DFT-HSE06 run on Sr2MgC6O6N6 in R-3 finished: calculated Eg (direct) = 5.80 eV, ρ = 3.33 g/cm^3
DFT-r2SCAN run on BaLa4Ti4O15 in P3c1, No. 158 finished: calculated Eg (direct) = 3.42 eV; vs measured: BaLa4Ti4O15 (P-3c1): band gap = 3.85 eV (powder, diffuse reflectance onset)
DFT-HSE06 run on ZnGaSnAs3 in P2_1, No. 4 finished: calculated Eg (direct) = 0.81 eV
DFT-r2SCAN run on ordered LiAs0.5P0.5 in P2_1/c, No. 14 finished: calculated Eg (direct) = 1.22 eV